Q: What does r2SCAN give for F$_{7}$SiY (#4) (remark: signs depend on the cell's orientation)?
A: The piezoelectric matrix element e$_{14}$ (stress-charge form) is 0.06 C m⁻², the piezoelectric matrix element e$_{16}$ (stress-charge form) is -0.19 C m⁻², the piezoelectric matrix element e$_{21}$ (stress-charge form) is -0.29 C m⁻², the piezoelectric matrix element e$_{22}$ (stress-charge form) is -0.61 C m⁻², the piezoelectric matrix element e$_{23}$ (stress-charge form) is -0.15 C m⁻² and the piezoelectric matrix element e$_{25}$ (stress-charge form) is -0.05 C m⁻².

Task: estimate the HSE06 + spin-orbit coupling result for holes in NaSbF6 (Fm-3m) (remark: The holes are so heavy that they may hop rather than move in bands, which the calculation assumes).
Answer: thermopower S with 1e+18 carriers/cm³ at 300 K 838 μV K⁻¹, thermopower S with 1e+19 carriers/cm³ at 300 K 640 μV K⁻¹, thermopower S with 1e+20 carriers/cm³ at 300 K 442 μV K⁻¹ and thermopower S with 1e+21 carriers/cm³ at 300 K 243 μV K⁻¹

Experiment gives CuSbSe2 (Pnma) a formation enthalpy of -98.49 kJ/mol, or -0.2552 eV/atom (powder, 298 K, EMF).
Task: estimate the r2SCAN+rVV10 result for chalcostibite-type copper antimony diselenide.
Answer: formation energy -0.2 eV per atom

Task: estimate the r2SCAN+U and HSE06 result for O$_{8}$Rb$_{2}$V$_{3}$ (#100).
Answer: single-crystal elastic constant C11 117 GPa, single-crystal elastic constant C12 57.7 GPa, single-crystal elastic constant C13 22.1 GPa, single-crystal elastic constant C33 32.5 GPa, single-crystal elastic constant C44 13.7 GPa and single-crystal elastic constant C66 39.1 GPa